Calculated properties

Heusler Ga2IrLi, under 3 GPa pressure by r2SCAN -> theoretical bandgap energy 0.00 eV [measured: Ga2IrLi (Fm-3m) at ambient pressure: band gap 0 eV (a metal, no gap)]
HfZr3N4 (space group P4/mmm) by PBEsol -> DOS within ~0.2 eV of EF 0.309 states/eV per atom, VRH shear modulus G 165.2 GPa, VRH Young's modulus 412.5 GPa, C11 481.7 GPa, C12 217.1 GPa, C13 116.1 GPa
tetragonal Ga3Ta (space group No. 139) by PBE (remark: doubtful) -> mean Fermi velocity ⟨vF⟩ 3.730 10⁵ m/s
L12 Au3Pd (space group Pm-3m) by LDA -> mean Fermi velocity ⟨vF⟩ 9.431 10⁵ m/s